DFT results

Formula	Symmetry	Case	Functional	Result	experiment
monoclinic VW<sub>2</sub>MoSi<sub>8</sub>	P2/m, No. 10	+1% biaxial strain in the (010) plane	PET-MAD-S 1.6 (machine-learned potential)	E<sub>strain</sub> 3.945 meV/atom; average in-plane stress (σ<sub>xx</sub> + σ<sub>yy</sub>)/2 (tensile > 0) 4.754 GPa	-
orthorhombic Li<sub>2</sub>CoCl<sub>4</sub>	Cmmm, No. 65	-	DFT-PBEsol	total magnetic moment per atom 0.43 μ_B/atom	saturation moment per atom 0.34 μB (powder, in a saturating field, 2.5 K, SQUID magnetisation at 70 kOe)
monoclinic EuGa<sub>2</sub>S<sub>2</sub>Se<sub>2</sub>	Pm, No. 6	+3% biaxial strain in the (001) plane, other dimensions held	PET-OMat-S (machine-learned potential)	E<sub>strain</sub> 8.989 meV/atom; average in-plane stress (σ<sub>xx</sub> + σ<sub>yy</sub>)/2 (tensile > 0) 1.755 GPa	-
rhombohedral CuScCr<sub>2</sub>Se<sub>6</sub>	R3, No. 146	-	SevenNet-0 (machine-learned potential)	E<sub>form</sub> -0.70 eV atom⁻¹	-
cubic LaAlO3	Pm-3m	-	PBE+D4	calculated bandgap energy 3.53 eV	LaAlO3 (amorphous): band gap 5.6 eV
monoclinic TiMoH	Cm, No. 8	-	PET-OMAD-S (machine-learned potential)	V/N 11.0 Å^3/atom	-
tetragonal CoFePd<sub>3</sub>Ni<sub>3</sub>	P-4m2, No. 115	-	DFT-PBEsol	mass per unit volume 10.35 g/cm³; average nearest-neighbor distance 2.552 angstrom; lattice parameter a 3.643 angstrom; c 7.376 angstrom; ⟨d⟩ from the Co site to its 12 NNs 2.620 angstrom	-
monoclinic Sb<sub>2</sub>Sc<sub>2</sub>Se<sub>3</sub>Te<sub>3</sub>	Pm, No. 6	-	DFT (LDA)	V/N 25.1 Å^3/atom	-